DFT results

Co₂IrRu₃Ta₂ (#25) | DFT-PBEsol | volume 13.5 Å³ per atom
nickel (Ni) (#225), (110) in-plane biaxial strain of +1.5% | SevenNet-0 (machine-learned potential) | volume 11.0 Å³ per atom; vs expt.: unstrained Ni (Fm-3m): volume = 10.94 Å³/atom (293 K, diffraction)
Mo₂Ru (#164) | DFT (r2SCAN) | volume 15.0 Å³ per atom
AlAs₄In₄P (#44) | SevenNet-0 (machine-learned potential) | volume 27.5 Å³ per atom
Fe₂Pd₄S₃Se (#8) | r2SCAN+rVV10 | volume 14.5 Å³ per atom
FeIrNbNi (#47), (001) in-plane biaxial strain of -4.5% | DFT-PBEsol | volume 12.3 Å³ per atom
Ag₃Li₄ (#139) | DFT-PBEsol | volume 15.3 Å³ per atom
Pb₅S₅SeSn (#6), +1% uniaxial strain parallel to [100] | MS-PBEl | volume 27.3 Å³ per atom
CoCu₂ (#164) | DFT-PBEsol | volume 11.0 Å³ per atom
Ta4Pd (Fmmm) | MACE-MPA-0 (machine-learned potential) | volume 17.6 Å³ per atom
Cd₄MgS₄Se (#44) | DFT (r2SCAN) | volume 25.5 Å³ per atom
C10H12P2O4 (P-1), at 1 GPa | r2SCAN+D3(BJ) | volume 9.7 Å³ per atom
bismuth telluride (Bi₂Te₃) (#5) | rev-vdW-DF2 | volume 35.8 Å³ per atom; vs expt.: Bi2Te3 (R-3m): volume = 33.95 Å³/atom (diffraction)
Ni₈Ti₃Zr₅ (#139) | EAM (force field) | volume 15.0 Å³ per atom
Ba₂Na₂SeTe₂ (#12) | hybrid DFT (HSE06) | volume 37.9 Å³ per atom
C₆H₂B₂Cl₂O₄ (#2), under 4 GPa pressure | rVV10 | volume 10.7 Å³ per atom; vs expt.: C6H2B2Cl2O4 (P-1) at ambient pressure: volume = 13.04 Å³/atom (100 K, diffraction)
ClH₃Pb (#36) | vdW-DF | volume 20.0 Å³ per atom
MnFe2Si3 (Cmmm) | BEEF-vdW | volume 13.4 Å³ per atom
Cr₂MoS₂Se₄ (#156) | rVV10 | volume 19.8 Å³ per atom
SSeSn (#24) | PET-OMAD-S (machine-learned potential) | volume 28.8 Å³ per atom
AlAs₄Ga₂In (#6), -1.5% uniaxial strain parallel to [100] | DFT-PBEsol | volume 24.0 Å³ per atom
bismuth niobate (BiNbO₄) (#15), (010) in-plane biaxial strain of -0.75% | DFT (r2SCAN) | volume 13.1 Å³ per atom; vs expt.: unstrained BiNbO4 (P-1): volume = 13.55 Å³/atom (diffraction)
Mo₂Se₈TiW (#156) | BEEF-vdW | volume 22.8 Å³ per atom
cubic Hf3N4 (I-43d), +3% biaxial strain in the (110) plane | rMS-RPBEl | volume 11.2 Å³ per atom; vs expt.: unstrained Hf3N4 (I-43d): volume = 10.75 Å³/atom (diffraction)
GeO₈SiTi₂ (#82) | DFT (r2SCAN) | volume 9.2 Å³ per atom
fcc Ar (Fm-3m) | r2SCAN+D3(BJ) | volume 37.1 Å³ per atom
BiCl₆MgRb (#149), under 3 GPa pressure | hybrid DFT (HSE06) | volume 28.0 Å³ per atom
Ag₄Ba₂PSn₃ (#115) | DFT (r2SCAN) | volume 25.8 Å³ per atom
beta-lithium phosphate, -3% uniaxial strain parallel to [100] | DFT (LDA) | volume 9.1 Å³ per atom; vs expt.: unstrained Li3PO4 (Pmn21): volume = 9.72 Å³/atom (diffraction)
CuRu₂Ti₃ (#123), +1.6% uniaxial strain parallel to [001] | DFT (r2SCAN) | volume 14.5 Å³ per atom
STeZn₂ (#122) | r2SCAN50 | volume 23.6 Å³ per atom
Ag₂Ca₃Ga (#123), (100) in-plane biaxial strain of +2% | hybrid DFT (HSE06) | volume 26.5 Å³ per atom